## Al4PAs2Sb (space group #25), ε_[001] = +1%, uniaxial
PW91 results
calculated energy band gap: 0.91 eV

## CdHgZn2S4 (space group P3m1), +3% biaxial strain in the (0001) plane, other dimensions held
PBEsol+D3(BJ) results
CBM effective mass: 0.11 m₀

## TiTaRu2 (space group #123), under 4 GPa pressure
PBE results
V/N: 15.0 Å3/atom

## tetragonal PbTiO3 (space group P4mm), +1.5% uniaxial strain along [110], other dimensions held
GW (G₀W₀@LDA) results
calculated energy band gap: 3.57 eV

## HfSn2SSe5, sheet, +1% uniaxial strain along a shortest lattice vector, other dimensions held
PBE results
average nearest-neighbor distance: 2.682 Å
geometric thickness (center to center of the outermost atoms): 3.210 Å
shortest Sn nearest-neighbour distance: 2.626 Å
longest Sn–neighbour distance in the first coordination sphere: 2.781 Å

## L12 LaPb3 (space group #221)
PBE results
V/N: 30.8 Å3/atom
experimental value: volume 29.52 Å³/atom (diffraction)

## GeBi2S4 (space group #166)
rev-vdW-DF2 results
near-Fermi-level density of states (DOS, window half-width ≈ 0.2 eV): 0.450 states/eV per atom

## MgSO (space group #160), biaxial ε∥ = +1.6%, (0001) plane
r2SCAN+rVV10 results
V/N: 14.7 Å3/atom

## PbSi5N8 (space group #166)
PBEsol+D3(BJ) results
CBM effective mass: 0.30 m₀

## Cu3Ag3Sn2 (space group #99)
r2SCAN results
calculated energy band gap: 0.00 eV

## vanadium dioxide (VO2) (space group #87)
PBE results
V/N: 12.1 Å3/atom
experimental value: VO2 (P21/c): volume 9.79 Å³/atom (diffraction)

## Ba2TiSnO6 (space group #25), biaxial ε∥ = +1%, (001) plane
PBE results
longest Ba–neighbour distance in the first coordination sphere: 2.985 Å
strain component in the direction normal to (001): -0.837 %

## ordered PdGe0.5Si0.5 (space group #26)
PBEsol results
V/N: 15.2 Å3/atom

## GaAlO3 (space group R3c)
revPBE+D3 results
remark: without LO-TO splitting
top zone-centre optical mode: 713 cm-1

## KLiNb2O6 (space group #160), biaxial ε∥ = +0.8%, (0001) plane
PET-OMat-S (machine-learned potential) results
V/N: 17.5 Å3/atom

## LaScB2Se6 (space group #148)
MACE-MPA-0 (machine-learned potential) results
stiffness matrix element C44: 16.32 GPa
polycrystalline Poisson's ratio ν (Hill average): 0.358
vL (polycrystal): 4.046 km s⁻¹
isotropic aggregate VS: 1.905 km s⁻¹
Debye temperature from elastic wave velocities: 216.2 K

## W2TiVO8 (space group #71), (001) plane strained biaxially by +2.4%, remaining dimensions unchanged
r2SCAN results
remark: not the ground state
near-Fermi-level density of states (DOS, window half-width ≈ 0.4 eV): 0.269 states/eV per atom
spin polarization near EF: 56.01 %
maximum local spin moment: 1.593 μB

## MgZn3O4 (space group P3m1)
PBEsol results
lowest ω_opt(Γ) (< 0 if imaginary): 70.83 cm-1

## Ta2VC3 (space group #164), ε_[0001] = -0.8%, uniaxial
optB88-vdW results
near-Fermi-level density of states (DOS, window half-width ≈ 0.2 eV): 0.413 states/eV per atom

## Sn4Pb9Si3 (space group #156)
PET-MAD-S 1.6 (machine-learned potential) results
lowest ω_opt(Γ) (< 0 if imaginary): 12.93 cm-1

## Pt4GeSi3 (space group Pm), -0.5% uniaxial strain along [010]
PBE results
V/N: 15.8 Å3/atom

## Pb5SSe2Te2 (space group Imm2)
PET-MAD-S 1.6 (machine-learned potential) results
heat of formation: -0.59 eV atom⁻¹

## W2Mo2SSe7 (space group #6), biaxial ε∥ = +1.5%, (001) plane
r2SCAN+rVV10 results
CBM effective mass: 0.72 m₀

## palladium (Pd) (space group #225), under 5 GPa pressure
RPBE+SOC results
near-Fermi-level density of states (DOS, window half-width ≈ 0.2 eV): 1.989 states/eV per atom
mean carrier speed at the Fermi energy: 2.970 10⁵ m/s

## La2PtAu (space group #38), [010], [100] shear strain component = +2.4%
AM05 results
near-Fermi-level density of states (DOS, window half-width ≈ 0.2 eV): 0.807 states/eV per atom
strain energy Es: 1.842 meV atom⁻¹
shear stress τ: 0.986 GPa

## Cd3Ta (space group #139), under 8 GPa pressure
PBE results
a-axis lattice constant: 4.186 Å
cell length c: 8.583 Å
theoretical density: 11.44 g/cm3
average nearest-neighbor distance: 2.960 Å

## ordered Cd0.5Hg0.5Se (space group #156)
PW91 results
bulk modulus B0: 54 GPa

## K3Cd2Cl7 (space group #139)
PET-OMat-S (machine-learned potential) results
lowest ω_opt(Γ) (< 0 if imaginary): -30.66 cm-1

## HfNbC2 (space group R-3m)
PBEsol results
heat of formation: -0.86 eV atom⁻¹

## ordered CdTe0.75Se0.25 (space group #215), (111) plane strained biaxially by +3%, remaining dimensions unchanged
PBE+D3(BJ) results
lowest ω_opt(Γ) (< 0 if imaginary): 35.98 cm-1

## Lu3Sc2N5 (space group #166)
vdW-DF-cx results
remark: doubtful: it includes the strain energy of another functional's geometry
heat of formation: -2.14 eV atom⁻¹

## ordered In0.25Ga0.75Te (space group #156)
LDA results
near-Fermi-level density of states (DOS, window half-width ≈ 0.2 eV): 0.026 states/eV per atom